First-principles data

[r2SCAN] BeAl₃ (Pm3̄m, No. 221): computed band gap = 0.00 eV
[r2SCAN] ThCO₄ (I4₁/amd, No. 141): computed band gap = 4.53 eV
[HSE06] KMn2AsSe (I4mm): computed band gap = 1.65 eV
[r2SCAN] NaAgO (Cmme, No. 67): computed band gap = 1.21 eV
[HSE06] K₂InBr₃ (Immm, No. 71): computed band gap = 3.57 eV
[r²SCAN+rVV10] YOBr₃ (Cmc2₁, No. 36): computed band gap = 1.39 eV
[HSE06] ScMoCrGa (P4₂/mmc, No. 131): computed band gap = 0.48 eV
[r2SCAN] m-lanthanum niobate: computed band gap = 4.31 eV; vs measured: band gap = 4.35 eV (monoclinic fergusonite, powder, UV-vis diffuse reflectance)
[r²SCAN+rVV10] rubidium tin bromide (R3c, No. 161): computed band gap = 2.38 eV
[PBEsol] RuOsAu₃Al₃ (P4mm, No. 99): computed band gap = 0.00 eV
[HSE06] CsSnCl3 (R-3c): computed band gap = 1.39 eV; vs measured: CsSnCl3 (phase not stated): band gap = 2.8 eV
[DD-r²SCANH with spin-orbit coupling] NaAlTe₂ (I4/mcm, No. 140): computed band gap = 2.37 eV
[HSE06] β-mercury sulfide (F4̄3m, No. 216): computed band gap = 0.39 eV; vs measured: HgS (F-43m): optical gap = 0.54 eV (film, absorption edge from transmission and reflection)
[G0W0 with spin-orbit coupling] AgScS2 (C2): computed band gap = 2.10 eV
[DD-r²SCANH with spin-orbit coupling] K2TlAs5S9 (P1): computed band gap = 2.79 eV
[r2SCAN] TaNb2InC2 (P63/mmc): computed band gap = 0.00 eV